Computed values

Task: estimate the HSE06 hybrid DFT result for BIn2N5Sc2 in R3m.
Answer: calculated Eg 1.98 eV

Task: estimate the DFT (PBEsol) result for PbSn2ZnSe4 in Pmm2 (on the lattice of PbSn2ZnS4).
Answer: calculated Eg 0.00 eV

Q: What does DFT (PBEsol) give for MnCo in R-3m (remark: not the ground state; doubtful)?
A: The calculated Eg is 0.00 eV.

Q: What does HSE06 hybrid DFT give for CoNi16Ru in C2/m (in the unit cell of CoRuCu16)?
A: The calculated Eg is 0.00 eV.

Q: What does HSE06 hybrid DFT give for Pd2Te in P63/mmc?
A: The calculated Eg is 0.00 eV.

In experiments on P2Pd (C2/c), the band gap is 0.65 eV.
Task: estimate the HSE03 result for P2Pd in Pa-3.
Answer: calculated Eg 0.24 eV

Q: What does HSE06 hybrid DFT give for Nb5Ti2 in C2/m?
A: The calculated Eg is 0.00 eV.

Q: What does r²SCAN+rVV10 give for Ca2I6Sn in R-3m?
A: The calculated Eg is 2.32 eV.

Task: estimate the DFT-LDA result for C28H26N4S4 in P-1 (pressurized to 3 GPa).
Answer: calculated Eg 0.57 eV

Task: estimate the HSE06 hybrid DFT result for MgPb2Se5Sn2 in R-3m (in the unit cell of Pb2MgSn2S5).
Answer: calculated Eg 0.00 eV

Task: estimate the r²SCANh result for Br12NiTa2 in P-1.
Answer: calculated Eg 2.34 eV

Task: estimate the DFT (PBEsol) result for Au3Ni4 in C2/m (on the lattice of Rh3Ni4).
Answer: calculated Eg 0.00 eV

Task: estimate the HSE06 hybrid DFT result for BrCl6K in C2/m ([100]–[010] shear strain: +3%) (remark: doubtful: the step to a band edge, which was taken from another method's bands, may not hold here).
Answer: calculated Eg 3.12 eV

Task: estimate the r²SCAN+rVV10 result for Cr2La3N6 in I4/mmm (FM ordering).
Answer: calculated Eg 0.00 eV

Task: estimate the r2SCAN meta-GGA result for AgBa4MgSn4 in Cm ([100]–[010] shear strain: +2.25%).
Answer: calculated Eg 0.00 eV

When unstrained HfO3Sr (cubic perovskite, Pm-3m) is measured, the band gap is 6.1 eV.
Q: What does r²SCAN0 give for tetragonal HfO3Sr (uniaxial strain ∥ [110]: -0.75%)?
A: The calculated Eg is 6.79 eV.

Task: estimate the r2SCAN meta-GGA result for Br6PdSr in R-3 (uniaxial ε_[1-100] = +2%, ε⊥ = 0).
Answer: calculated Eg 0.97 eV

Task: estimate the HSE06 hybrid DFT result for Ni2VZn3 in P4/mmm.
Answer: calculated Eg 0.00 eV

Task: estimate the HSE06 hybrid DFT result for AsCs2PSr2 in P4mm (-0.75% isotropic strain within the (001) plane).
Answer: calculated Eg 1.79 eV

Q: What does B3LYP give for ScTe4Tl2Y in P2/m?
A: The calculated Eg is 1.28 eV.

Task: estimate the HSE06 hybrid DFT result for CoMn2NbO6 in P1.
Answer: calculated Eg 1.41 eV

Q: What does vdW-DF-cx give for AgCl6NiRh in P-31m (in the unit cell of KNiRhCl6)?
A: The calculated Eg is 0.69 eV.

Measurements on unstrained Te2Ti (P-3m1) find a band gap of 0 eV (metallic, no gap).
Task: estimate the HSE06+D3(BJ) result for CdI2-type Te2Ti (uniaxial strain ∥ [11-20]: -0.5%).
Answer: calculated Eg 0.00 eV

Task: estimate the r²SCANh result for PbSe3Sn2 in Immm ((001) in-plane biaxial strain of +2.25%, no out-of-plane cell relaxation).
Answer: calculated Eg 0.26 eV